Simulation summary

SCAN gives In4GaAs5 in Cm a calculated occupied-unoccupied gap of 0.000 eV.
PET-MAD-S 1.6 (machine-learned potential) predicts that the (110) surface of ScAlN2 in P4/mmm (6.5 Å film) has a surface energy per unit area of 1.3 J/m².
GGA-PBE predicts that a substitutional Ga impurity at the Si site (next to 3 Hf, 4 Ir and 3 Si) in HfIrSi₂ in Pmn2₁, No. 31 (substituted fraction x = 1/16) has an electronic density of states near the Fermi level (within about 0.4 eV) of 0.394 states/eV per atom.
GGA-PBEsol predicts that Cu substituting for Mn in MnFe2NiB2 in Fmm2 (1 in 6) has an electronic density of states near the Fermi level (within about 0.4 eV) of 0.765 states/eV per atom, a spin polarization near EF of 2.50 %, a net spin magnetic moment per cell of 29.58 μB and a largest atomic spin magnetic moment of 1.926 μB.
GGA-PBEsol gives L12 Co₃Ta(111) in Pm3̄m, No. 221 (d_slab = 8.3 Å) an average nearest-neighbour interatomic distance of 2.482 Å, a film thickness (nucleus to nucleus) of 6.119 Å and a shortest interatomic distance d_min of 2.476 Å.
r²SCAN gives zinc-blende AsGa(110) in F4̄3m, No. 216 (d_slab = 14.3 Å) an electron affinity of 4.1 eV. As measured, it has an electron affinity of 4.07 eV (single crystal, (110) face, photoelectric threshold minus gap).
GGA-PBEsol predicts that trigonal CTi₂(112̄0) in R3̄m, No. 166 (d_slab = 7.7 Å) has an electronic density of states near the Fermi level (within about 0.2 eV) of 1.018 states/eV per atom.
MACE-MPA-0 (machine-learned potential) predicts that Ca₂O₄Sn in Pbam, No. 55 has an atomic volume of 14 Å³/atom. Experiment gives it a volume of 13.02 Å³/atom (diffraction).